Crystal  Symmetry  Case  Method  Result  observed
arsenopyrite-type RhSb2  -  -  r2SCAN meta-GGA  net moment 0.00 μB/atom  -
Mo3Zn3N  Fd-3m  -  DFT (PBEsol)  volume 12.5 Å³/atom  -
tetragonal CuYAs2  P4/nmm  -  r2SCAN meta-GGA  volume 18.7 Å³/atom  volume 18.67 Å³/atom (293 K, diffraction)
tetragonal Ag3La20KS32(100) surface  I-4  -  r2SCAN meta-GGA  surface energy 0.60 J/m2  -
FeB-type TiSi  Pnma  (210) surface  RPBE  adsorption energy of H by RPBE -0.08 eV; adsorption energy of Cl by RPBE -1.11 eV; adsorption energy of H less that of Cl by RPBE 1.03 eV  -
orthorhombic V7In8FeO32  Fmm2  -  r2SCAN meta-GGA  volume 13.5 Å³/atom  -
tetragonal NiMgO2(001) surface  I41/amd  -  r2SCAN+U  surface energy 1.11 J/m2  -
Si2S  Cmcm  -  r2SCAN+D4  elongation of the equilibrium shape 1.29; flatness of the equilibrium shape 7.06; share of the equilibrium shape on its main form of face 81 %; mean surface energy of the equilibrium shape 0.28 J/m²; sphericity of the equilibrium shape 0.49  -
orthorhombic Y4BSe3  Cmmm  -  r2SCAN meta-GGA  volume 23.1 Å³/atom  -
orthorhombic Rh2As(112) surface  Pnma  -  r2SCAN meta-GGA  surface energy 1.47 J/m2  -
rhombohedral W3V3Si2  R32  -  r2SCAN meta-GGA  density 11.49 g/cm³; energy above competing phases -10 meV/atom; cohesive energy 6.31 eV/atom; states at Fermi level 0.37 per eV per atom  -
cubic Co7Hf4Ge6  Im-3m  -  r2SCAN meta-GGA  energy of formation -0.51 eV/atom  -
hexagonal MnNi2Te3  P63/mmc  -  r2SCAN meta-GGA  calculated band gap 0.00 eV  -
monoclinic Ni5Y2B4  C2/m  -  r2SCAN meta-GGA  density 6.59 g/cm³; energy above competing phases 28 meV/atom; cohesive energy 5.65 eV/atom; states at Fermi level 0.45 per eV per atom  -
rhombohedral Sc4TeS2(10-14) surface  R-3m  -  r2SCAN meta-GGA  work function 2.93 eV  -
rhombohedral Te4O9  R-3  -  r2SCAN+rVV10  density 5.99 g/cm³; energy above competing phases -5 meV/atom; cohesive energy 3.83 eV/atom  density 5.9 g/cm³ (single crystal)